crystal, space group, system, method, remark, result, observed
Co3Fe, C2/m, -, EAM (force field), -, lowest zone-centre optic mode frequency (negative when imaginary) 120.0 cm⁻¹, -
rhombohedral B6 O15 V4, "R3, No. 146", -, PBE+U, -, average volume per atom 11.7 Å^3/atom, -
LiAgGa2, Fm-3m, -, MACE-MPA-0 (machine-learned potential), -, formation enthalpy -0.18 eV/atom, -
tetragonal Ag2 Cd1 O7 V2, "P-421m, No. 113", -, r²SCAN, -, maximum atom-resolved spin moment 0.000 Bohr magnetons, -
ordered Hf0.5Zr0.5Sn2S6, -, "2D slab, uniaxial strain εxx = +2%, x ∥ shortest lattice vector", MACE-MPA-0 (machine-learned potential), -, strain energy per atom 3.155 meV/atom; uniaxial membrane stress (negative in compression) 1.240 N/m, -
monoclinic ordered In0.5Al1.5O3, "Cm, No. 8", using the InGa3O6 cell parameters, LAK, -, calculated electronic band gap 2.71 eV, -
CoSO4, Cmcm, spins ferromagnetic, HSE, -, magnetization M 0.50 μ_B/atom, -
hexagonal Ag1 Fe1 Nd1 Si3, "P-6m2, No. 187", -, PET-OMat-S (machine-learned potential), -, lowest zone-centre optic mode frequency (negative when imaginary) 49.66 cm⁻¹, -
monoclinic Cd1 Pb3 Se4, "C2/m, No. 12", "(100) biaxial strain, ε = -1.5%", rSCAN, -, average electron effective mass 0.22 m₀, -
4H-germanium, -, -, LDA, -, average volume per atom 22.2 Å^3/atom, Ge (Fd-3m): volume 22.63 Å³/atom (diffraction)
trigonal ordered Ge0.75Si0.25, "P3m1, No. 156", "-4.5% biaxial strain in (0001), no Poisson relaxation", B3PW91, -, calculated minimum direct band gap 1.835 eV, -
aluminum, -, "(110) biaxial strain, ε = -2.4%", r²SCAN, doubtful: it includes the strain energy of another functional's geometry, strain energy per atom 5.409 meV/atom, -
trigonal As1 Cl1 Ti1, "P3m1, No. 156", "(0001) biaxial strain, ε = +0.5%", GW (G₀W₀@PBEsol), -, calculated minimum direct band gap 1.270 eV, -
Ge2 Mn1 Se4, -, 2D slab, rev-vdW-DF2, -, electronic density of states near the Fermi level (within about 0.2 eV) 0.309 states/eV per atom; spin polarisation of the electronic states near the Fermi level -64.60 %; maximum atom-resolved spin moment 2.916 Bohr magnetons, -
simple cubic silicon, -, "(111) biaxial strain, ε = -1%", PW91, -, electronic density of states near the Fermi level (within about 0.2 eV) 0.417 states/eV per atom; average Fermi velocity 12.95 10⁵ m/s, -
trigonal C1 Ge5 Pb2 Si4, "P3m1, No. 156", -, r2SCAN+rVV10, -, average volume per atom 21.6 Å^3/atom, -
trigonal C1 Ge1 O5 V1, "P31, No. 144", -, PBE+U, -, maximum atom-resolved spin moment 2.720 Bohr magnetons, -
CdHgSTe, R3m, +2.25% shear strain between [1-100] and [0001], r2SCAN+rVV10, -, calculated electronic band gap 0.00 eV, -
MnCo3, Pm-3m, -, r²SCAN, -, electronic density of states near the Fermi level (within about 0.2 eV) 0.748 states/eV per atom; average Fermi velocity 3.319 10⁵ m/s; spin polarisation of the electronic states near the Fermi level -59.46 %; maximum atom-resolved spin moment 3.564 Bohr magnetons, "Co0.75Mn0.25 (alloy, Fm-3m): ordered moment 0.6 μB (for Co, average moment)"
orthorhombic Ba1 O6 Pb1 Zr2, "Pmm2, No. 25", -, SCAN, -, calculated minimum direct band gap 4.138 eV, -
tetragonal ordered NaCl0.8I0.2, "P4/mmm, No. 123", -, PET-OMAD-S (machine-learned potential), -, formation enthalpy -1.56 eV/atom, -
ZrWC2, Pmm2, -, GGA-PBE, -, electronic density of states near the Fermi level (within about 0.2 eV) 0.778 states/eV per atom; average Fermi velocity 2.890 10⁵ m/s; G_Hill 94.25 GPa; Young's modulus (Voigt–Reuss–Hill average) 251.9 GPa; isotropic Poisson ratio (VRH) 0.336; isotropic aggregate VP 6.064 km/s, -
hexagonal magnesium germanium nitride, "P-6m2, No. 187", -, SevenNet-l3i5 (machine-learned potential), doubtful: it includes the strain energy of another functional's geometry, formation enthalpy 0.45 eV/atom, -
rhombohedral Al2 Ga1 La1 O6, "R3, No. 146", -, GGA-PBE, -, a-axis lattice constant 5.231 Å; cell parameter along the c axis 13.58 Å; crystal density 5.550 g/cm³; avg. NN distance rNN 1.974 Å, -